First-principles data

* TiGe2O6 (C222, No. 21): PBE (remark: doubtful: it includes the strain energy of another functional's geometry) formation enthalpy -1.99 eV per atom
* ordered In0.5Ga0.5S (P3m1, No. 156): LDA calculated band gap 0.82 eV
* MgCl2 (P42/mnm, No. 136), +2% equibiaxial strain in (001), other strain components zero: SCAN effective mass of electrons 0.39 m₀
* MnFe3 (P4/mmm): MACE-MPA-0 (machine-learned potential) (remark: without LO-TO splitting) ω_max(Γ) 200 1/cm
* β-Si3N4 (P63/m), started as P63/m: non-SCC DFTB (tight binding) arithmetic mean of the Voigt and Reuss shear moduli 106.3 GPa, Young's modulus E in the Hill approximation 286.6 GPa, elastic stiffness c11 457.5 GPa, elastic stiffness c12 275.1 GPa, elastic stiffness c13 188.5 GPa, elastic stiffness c33 622.9 GPa [expt.: shear modulus = 122 GPa (ceramic, 298 K, hot-pressed with Y2O3 sintering aid), Young's modulus = 300 GPa (ceramic, hot-pressed tool material), C11 = 438 GPa (β, ceramic, single-crystal constants from X-ray elastic constants via Kröner model, gas-pressure sintered, X-ray diffraction sin²ψ), C12 = 195 GPa (β, single crystal), C13 = 120 GPa (β, single crystal, single-crystal grains in sintered ceramic), C33 = 600 GPa (β, whiskers)]
* Hf3CrN4 (Pm-3m, No. 221): HSE06 calculated band gap 0.00 eV
* GaCl2 (Pnna, No. 52), (001) plane strained biaxially by +3%: PBEsol lattice constant a 7.292 Å, b-axis lattice constant 9.746 Å, density ρ 2.803 g cm⁻³, nearest-neighbor distance averaged over all atoms 2.324 Å, minimum first-shell coordination distance d_min of Cl 2.187 Å, maximum first-shell Cl–neighbour separation r_max 2.197 Å [expt.: GaCl2 (Pnna): a = 7.223, b = 9.721, c = 9.542 Å (diffraction, on the paper's own axes); unstrained GaCl2 (Pnna): density = 2.74 g/cm³]
* Si (Pm-3m), at 2.5 GPa: MACE-MPA-0 (machine-learned potential) V/N 15.6 A^3/atom [expt.: Si (Fd-3m) at ambient pressure: volume = 20.02 Å³/atom (diffraction)]
* In2Te5 (I4/m, No. 87): PBEsol density ρ 6.202 g cm⁻³, nearest-neighbor distance averaged over all atoms 2.856 Å, lattice constant a 7.983 Å, unit-cell parameter c 7.290 Å, average distance from the In site to its 4 nearest neighbors 2.829 Å
* Pb7SSe3Te3 (Cm), +1.5% shear strain between [100] and [010]: LDA (remark: doubtful: the cells may differ in a second way, such as a distortion that only some of them made, so their differences needn't come from the stated change) elastic strain energy -1.348 meV atom⁻¹, tangential stress 0.215 GPa
* B2 CoFe: r²SCAN+rVV10 bulk modulus B 203 GPa [expt.: bulk modulus = 188 GPa (300 K)]
* LuScTi2O7 (C2/m, No. 12): SevenNet-l3i5 (machine-learned potential) formation enthalpy -3.35 eV per atom